First-principles data

Hf3S4Se2 (No. 164) by SevenNet-0+D3(BJ) (machine-learned potential) → C44 13.87 GPa
In4AlBAs6 (No. 156) by PET-OMAD-S (machine-learned potential) → C44 23.44 GPa, Hill-averaged Poisson ratio 0.322, hardness (Vickers, empirical estimate) 3.684 GPa, longitudinal wave speed cL in a polycrystal 4.200 km s⁻¹, shear sound speed (polycrystalline) 2.154 km s⁻¹, elastic Debye temperature θD 245.9 K
L10 PdFe by EAM (force field) → C44 85.22 GPa, Hill-averaged Poisson ratio 0.357, longitudinal wave speed cL in a polycrystal 4.971 km s⁻¹, shear sound speed (polycrystalline) 2.346 km s⁻¹, elastic Debye temperature θD 331.2 K
ordered HgSe0.4Te0.6 (No. 160) by Stillinger-Weber (force field) → C44 14.20 GPa, Hill-averaged Poisson ratio 0.345, longitudinal wave speed cL in a polycrystal 2.856 km s⁻¹, shear sound speed (polycrystalline) 1.388 km s⁻¹, elastic Debye temperature θD 147.2 K
ordered In0.25Ga0.75S (No. 156) by SevenNet-0+D3(BJ) (machine-learned potential) → C44 6.49 GPa, Hill-averaged Poisson ratio 0.301
GeHf5N8 (No. 82) by PET-OMat-S (machine-learned potential) → C44 71.11 GPa, Hill-averaged Poisson ratio 0.367
RuCu2Al6 (No. 139) by PET-OMAD-S (machine-learned potential) → C44 45.74 GPa
Sr2Sc2CAs2 (No. 187) by SevenNet-l3i5 (machine-learned potential) → C44 23.10 GPa, Hill-averaged Poisson ratio 0.349, longitudinal wave speed cL in a polycrystal 4.703 km s⁻¹, shear sound speed (polycrystalline) 2.263 km s⁻¹, elastic Debye temperature θD 259.1 K
WAs2 (No. 139) by PBE → C44 -9.70 GPa
Zr5SiN8 (R-3m) by PET-MAD-S 1.6 (machine-learned potential) → C44 59.02 GPa, Hill-averaged Poisson ratio 0.320, longitudinal wave speed cL in a polycrystal 7.597 km s⁻¹, shear sound speed (polycrystalline) 3.906 km s⁻¹, elastic Debye temperature θD 558.4 K
CdBe3SSe3 (R3m) by PET-OMAD-S+D3(BJ) (machine-learned potential) → C44 30.81 GPa, Hill-averaged Poisson ratio 0.305, longitudinal wave speed cL in a polycrystal 5.118 km s⁻¹, shear sound speed (polycrystalline) 2.710 km s⁻¹, elastic Debye temperature θD 343.1 K
rock-salt NbC (No. 225) by PBEsol → C44 174.1 GPa, direction-averaged ωp 7.591 eV, direction-averaged ρλ 7.058 10⁻¹⁶ Ω m², Hill-averaged Poisson ratio 0.227, longitudinal wave speed cL in a polycrystal 8.770 km s⁻¹, shear sound speed (polycrystalline) 5.215 km s⁻¹ [observed: C44 = 150 GPa (rock salt, single crystal), Poisson's ratio = 0.22 (experiment of Brown et al. 1966)]
CuAu-ordered InGaP2 (P-4m2) by SevenNet-0 (machine-learned potential) → C44 30.88 GPa, Hill-averaged Poisson ratio 0.313, hardness (Vickers, empirical estimate) 4.238 GPa, longitudinal wave speed cL in a polycrystal 4.863 km s⁻¹, shear sound speed (polycrystalline) 2.538 km s⁻¹, elastic Debye temperature θD 295.2 K
RuCoVSi6 (P3m1) by PET-OMat-S (machine-learned potential) → C44 102.8 GPa
B2 ScAg (No. 221) by LDA → C44 50.36 GPa, Hill-averaged Poisson ratio 0.360, longitudinal wave speed cL in a polycrystal 4.599 km s⁻¹, shear sound speed (polycrystalline) 2.149 km s⁻¹, elastic Debye temperature θD 271.7 K
ordered In0.5Al1.5O3 (No. 146) by MACE-MPA-0 (machine-learned potential) → C44 98.89 GPa
CuAu-ordered In0.5Ga0.5Sb by r²SCAN → C44 34.30 GPa, Hill-averaged Poisson ratio 0.260, hardness (Vickers, empirical estimate) 4.058 GPa, longitudinal wave speed cL in a polycrystal 3.863 km s⁻¹, shear sound speed (polycrystalline) 2.199 km s⁻¹, elastic Debye temperature θD 229.3 K
MgZnSn2O6 (No. 146) by rigid-ion Morse (force field) → C44 47.22 GPa, Hill-averaged Poisson ratio 0.312, longitudinal wave speed cL in a polycrystal 6.159 km s⁻¹, shear sound speed (polycrystalline) 3.222 km s⁻¹, elastic Debye temperature θD 477.7 K
ordered HgS0.2Te0.8 (No. 160) by MACE-MPA-0 (machine-learned potential) → C44 12.01 GPa, Hill-averaged Poisson ratio 0.333, longitudinal wave speed cL in a polycrystal 2.752 km s⁻¹, shear sound speed (polycrystalline) 1.378 km s⁻¹, elastic Debye temperature θD 140.5 K
RuCoAl2 (No. 123) by SevenNet-0 (machine-learned potential) → C44 72.98 GPa, Hill-averaged Poisson ratio 0.369, longitudinal wave speed cL in a polycrystal 6.194 km s⁻¹, shear sound speed (polycrystalline) 2.823 km s⁻¹, elastic Debye temperature θD 406.2 K
FePt2Ni (P-6m2) by EAM (force field) → C44 42.99 GPa, Hill-averaged Poisson ratio 0.398, longitudinal wave speed cL in a polycrystal 4.050 km s⁻¹, shear sound speed (polycrystalline) 1.665 km s⁻¹, elastic Debye temperature θD 242.0 K
ordered Ta0.75Nb0.25 (No. 225) by PBE → C44 62.54 GPa, Hill-averaged Poisson ratio 0.364, longitudinal wave speed cL in a polycrystal 4.358 km s⁻¹, shear sound speed (polycrystalline) 2.013 km s⁻¹, elastic Debye temperature θD 256.5 K [observed: Ta0.75Nb0.25 (alloy, Im-3m): Debye temperature = 260 K]
MoCu5 (No. 167) by MACE-MPA-0 (machine-learned potential) → C44 36.14 GPa, Hill-averaged Poisson ratio 0.372, longitudinal wave speed cL in a polycrystal 5.003 km s⁻¹, shear sound speed (polycrystalline) 2.258 km s⁻¹, elastic Debye temperature θD 325.1 K
In2Al4AsPSb4 (P3m1) by PBE (remark: doubtful) → C44 23.74 GPa, Hill-averaged Poisson ratio 0.303, hardness (Vickers, empirical estimate) 3.338 GPa, longitudinal wave speed cL in a polycrystal 4.224 km s⁻¹, shear sound speed (polycrystalline) 2.244 km s⁻¹, elastic Debye temperature θD 242.1 K